With MACE-MPA-0 (machine-learned potential), we obtain for Ni4Zr3Si3Ge (No. 44) (-1% biaxial strain parallel to (001)) a volume per atom of 14 Å3/atom. Calculations on Cu2AgNi3 (No. 156) with EAM (force field) yield a volume per atom of 13 Å3/atom. With r2SCAN, we obtain for Ta3Co5 (Cmmm) (at 16 GPa) a volume per atom of 12 Å3/atom. Calculations on Sn2Ti3Zr3 (No. 187) with r2SCAN-L yield a volume per atom of 20 Å3/atom. Calculations on Sc4S3Te3 (No. 8) with rev-vdW-DF2 yield a volume per atom of 25 Å3/atom. Calculations on La2CoAg (P21/m) with PET-OMat-S (machine-learned potential) (remark: doubtful: it relaxed to a cell whose proportions differ from the given one's by over 8%) yield a volume per atom of 26 Å3/atom. Calculations on BiCrO3 (No. 221) with PET-OMat-S (machine-learned potential) yield a volume per atom of 12 Å3/atom. In the lab, BiCrO3 (C2/c) shows a volume of 11.78 Å³/atom (7 K, diffraction). With BEEF-vdW, we obtain for Ir3Ce (No. 166) (uniaxial [11-20] strain of +0.8%) a volume per atom of 18 Å3/atom. In the lab, unstrained Ir3Ce (R-3m) shows a volume of 17.65 Å³/atom (diffraction).